Simulation summary

crystal & symmetry & system & theory & remark & result & expt. \\
\hline
SnSiO4 (110) & C2221 & 5.1 Å film & DFT-r2SCAN & - & electron affinity (EA) 5.21 eV & - \\
intermetallic TiGa3 & - & (100) thin film, about 8 Å thick, with Ge for the outermost Ga & DFT-PBEsol & - & E_vac − E_F 4.30 eV & - \\
InGaPSb & R3m & Zn substituting for In, 1 in 7 & WC & doubtful: it includes the strain energy of another functional's geometry & substitution energy E_sub -0.14 eV & - \\
intermetallic IrCu & P4/mmm & - & DFT-PBEsol & - & calculated band gap 0.00 eV & - \\
cobalt nickel silicide (CoNiSi) & Pnma & (001) surface plane, 10.5 Å film & DFT-PBEsol & - & E_vac − E_F 4.74 eV & - \\
cesium silver fluoride (CsAgF3) & I4/mcm & neutral missing cesium atom, 30-atom cell, from the pure elements & PET-OMat-S (machine-learned potential) & - & energy of formation 4.84 eV & - \\
hafnium tantalum niobium carbide (HfTaNbC3) & I4mm & (110) surface plane, 9.0 Å film & DFT-r2SCAN & - & calculated band gap 0.00 eV & - \\
KAg2AsO4 & I-42m & - & DFT-PBEsol & - & volume 15.0 Å³ per atom & volume 15.42 Å³/atom (293 K, diffraction) \\